Compound, Symmetry, System, Theory, Volume [Å³ per atom], expt.
AgPd3ZrHf, Imm2, -, DFT (r2SCAN), 17.4, -
PbGeSi3, R3m, -, DFT (r2SCAN), 24.1, -
full-Heusler AlFeCo2, -, -0.75% strain applied along the [111] axis, DFT (PBEsol), 11.1, -
germanium-I, -, -, DFT (LDA), 22.2, "volume 22.64 Å³/atom (298 K, diffraction)"
Al4Cu3Ru, Cmmm, -, HSE12s+SOC, 13.2, -
Hf3SiO8, I-42m, -, DFT (PBEsol), 10.5, -
GaRhSr, P4/nmm, -, DFT (r2SCAN), 23.9, -
Cd4SSe3, R3m, -2% equibiaxial strain in (0001), DFT (r2SCAN), 27.3, -
3C-aluminium nitride, -, -, DFT (r2SCAN), 10.4, AlN (P63mc): volume 10.43 Å³/atom (diffraction)
AlTa2C MAX phase, P63/mmc, -2.4% equibiaxial strain in (10-10), hybrid DFT (HSE06), 13.8, -
FeNiCu2, I-4m2, -, DFT (r2SCAN), 11.4, -
TiGa2Al, I-4m2, -, hybrid DFT (HSE06), 15.5, -
Ti2ZrHfSi2, Cm, -, hybrid DFT (HSE06), 17.2, -
Al2V2NbTa, Imm2, -, BEEF-vdW, 15.6, -
Ti2HfS6, P-31m, -, vdW-DF-C09, 19.4, -
YRbS2, R-3m, -, DFT (PBEsol), 26.4, "volume 26.95 Å³/atom (302 K, diffraction)"